Task: estimate the r²SCAN result for MgAuSb in F-43m (+2% biaxial strain in the (001) plane, other dimensions held) (remark: without LO-TO splitting).
Answer: highest phonon wavenumber at q = 0 (without LO–TO splitting) 181 1/cm

Task: estimate the rVV10 result for C<sub>2</sub>H<sub>2</sub>N<sub>6</sub>O<sub>4</sub> in P2<sub>1</sub>/c (at a pressure of 4.5 GPa) (remark: without LO-TO splitting).
Answer: highest phonon wavenumber at q = 0 (without LO–TO splitting) 3128 1/cm

Q: What does PBEsol give for ScHfIn4 in F-43m (remark: without LO-TO splitting)?
A: The highest phonon wavenumber at q = 0 (without LO–TO splitting) is 263 1/cm.

Q: What does PET-OMat-S (machine-learned potential) give for ZnSb<sub>2</sub>O<sub>6</sub> in P-31m (remark: without LO-TO splitting)?
A: The highest phonon wavenumber at q = 0 (without LO–TO splitting) is 623 1/cm.

Task: estimate the MACE-MPA-0 (machine-learned potential) result for HfPtO<sub>4</sub> in I4<sub>1</sub>md (remark: without LO-TO splitting).
Answer: highest phonon wavenumber at q = 0 (without LO–TO splitting) 717 1/cm

Task: estimate the PBEsol result for Ta<sub>8</sub>Pb in I4/mmm (remark: without LO-TO splitting).
Answer: highest phonon wavenumber at q = 0 (without LO–TO splitting) 181 1/cm

Task: estimate the r²SCAN result for NaAuSe in Cmme (remark: without LO-TO splitting).
Answer: highest phonon wavenumber at q = 0 (without LO–TO splitting) 238 1/cm

Task: estimate the SevenNet-0 (machine-learned potential) result for Ti<sub>5</sub>C<sub>2</sub>N<sub>3</sub> in Immm (remark: without LO-TO splitting).
Answer: highest phonon wavenumber at q = 0 (without LO–TO splitting) 602 1/cm

Q: What does optB88-vdW give for 4H-Ge (remark: doubtful: differences from other cells or methods may come from unequal k-meshes, smearings or other settings; without LO-TO splitting)?
A: The highest phonon wavenumber at q = 0 (without LO–TO splitting) is 267 1/cm.
In experiments on Ge (Fd-3m), the highest zone-centre phonon is 300 cm⁻¹ (at room temperature, by Raman spectroscopy, on intrinsic Ge).

Q: What does PET-MAD-S 1.6 (machine-learned potential) give for Ga3PBi2 in P4/mmm (remark: without LO-TO splitting)?
A: The highest phonon wavenumber at q = 0 (without LO–TO splitting) is 148 1/cm.

Q: What does PBEsol give for Ag<sub>8</sub>CuSb<sub>3</sub> in P3m1 (remark: without LO-TO splitting)?
A: The highest phonon wavenumber at q = 0 (without LO–TO splitting) is 207 1/cm.

Q: What does PET-OMat-S (machine-learned potential) give for AgCu<sub>2</sub>In<sub>5</sub> in Cm (remark: without LO-TO splitting)?
A: The highest phonon wavenumber at q = 0 (without LO–TO splitting) is 176 1/cm.

Task: estimate the PET-OMat-S (machine-learned potential) result for Ru2Hf2C3 in C2/m (remark: without LO-TO splitting).
Answer: highest phonon wavenumber at q = 0 (without LO–TO splitting) 710 1/cm

Q: What does r²SCAN give for Sc6IrCo5 in Cmmm (remark: doubtful; without LO-TO splitting)?
A: The highest phonon wavenumber at q = 0 (without LO–TO splitting) is 319 1/cm.

Task: estimate the PBEsol result for Ga<sub>4</sub>AlP<sub>2</sub>As<sub>3</sub> in Imm2 (remark: without LO-TO splitting).
Answer: highest phonon wavenumber at q = 0 (without LO–TO splitting) 418 1/cm

Q: What does PET-OMat-S (machine-learned potential) give for Ru<sub>4</sub>Cu<sub>2</sub>NiAl<sub>7</sub> in C2/m (remark: without LO-TO splitting)?
A: The highest phonon wavenumber at q = 0 (without LO–TO splitting) is 370 1/cm.

Q: What does SevenNet-0 (machine-learned potential) give for Ir3RuTe8 in R-3 (remark: without LO-TO splitting)?
A: The highest phonon wavenumber at q = 0 (without LO–TO splitting) is 163 1/cm.

Task: estimate the r²SCAN result for tetragonal YOF (keeping the PuOF lattice) (remark: without LO-TO splitting).
Answer: highest phonon wavenumber at q = 0 (without LO–TO splitting) 491 1/cm

Task: estimate the HSE06 result for LuFeNO in P4/mmm (remark: without LO-TO splitting).
Answer: highest phonon wavenumber at q = 0 (without LO–TO splitting) 553 1/cm

Task: estimate the r²SCAN result for Cu<sub>2</sub>HfP<sub>2</sub> in P-3m1 (-0.5% isotropic strain within the (0001) plane) (remark: without LO-TO splitting).
Answer: highest phonon wavenumber at q = 0 (without LO–TO splitting) 361 1/cm

Task: estimate the PET-OMat-S (machine-learned potential) result for CdIn4P4S in R3m (remark: without LO-TO splitting).
Answer: highest phonon wavenumber at q = 0 (without LO–TO splitting) 318 1/cm

Q: What does PET-MAD-S 1.6 (machine-learned potential) give for Au<sub>2</sub>HgSnS<sub>2</sub>Te<sub>2</sub> in Fmm2 (remark: without LO-TO splitting)?
A: The highest phonon wavenumber at q = 0 (without LO–TO splitting) is 287 1/cm.

Task: estimate the PBEsol result for K<sub>3</sub>LuH<sub>2</sub>F<sub>4</sub> in C2/m (remark: without LO-TO splitting).
Answer: highest phonon wavenumber at q = 0 (without LO–TO splitting) 1205 1/cm

Task: estimate the HSE06 result for YAgSi in P6<sub>3</sub>/mmc (remark: without LO-TO splitting).
Answer: highest phonon wavenumber at q = 0 (without LO–TO splitting) 303 1/cm

Q: What does PBEsol give for Hf<sub>3</sub>TiFe<sub>4</sub> in P4/mmm (remark: without LO-TO splitting)?
A: The highest phonon wavenumber at q = 0 (without LO–TO splitting) is 326 1/cm.

Q: What does PBEsol give for Rb2LaReN4 in I-4 (remark: without LO-TO splitting)?
A: The highest phonon wavenumber at q = 0 (without LO–TO splitting) is 957 1/cm.

Task: estimate the PBEsol result for Rb<sub>2</sub>Cd<sub>2</sub>PAs in P3m1 (remark: without LO-TO splitting).
Answer: highest phonon wavenumber at q = 0 (without LO–TO splitting) 238 1/cm

Q: What does PET-OMAD-S (machine-learned potential) give for CuGePS in R3m (remark: without LO-TO splitting)?
A: The highest phonon wavenumber at q = 0 (without LO–TO splitting) is 397 1/cm.

Task: estimate the rVV10 result for C<sub>8</sub>H<sub>18</sub>N<sub>2</sub>Te<sub>4</sub> in C2/m (at a pressure of 1 GPa) (remark: without LO-TO splitting).
Answer: highest phonon wavenumber at q = 0 (without LO–TO splitting) 3037 1/cm

Task: estimate the rVV10 result for C<sub>3</sub>H<sub>6</sub>Cl<sub>6</sub>Si<sub>3</sub> in P-1 (remark: without LO-TO splitting).
Answer: highest phonon wavenumber at q = 0 (without LO–TO splitting) 3022 1/cm

Q: What does PBEsol give for Au2CuIn in Fm-3m (remark: without LO-TO splitting)?
A: The highest phonon wavenumber at q = 0 (without LO–TO splitting) is 148 1/cm.

Task: estimate the SevenNet-l3i5 (machine-learned potential) result for Ba<sub>2</sub>ScC<sub>4</sub> in I4/mmm (remark: without LO-TO splitting).
Answer: highest phonon wavenumber at q = 0 (without LO–TO splitting) 513 1/cm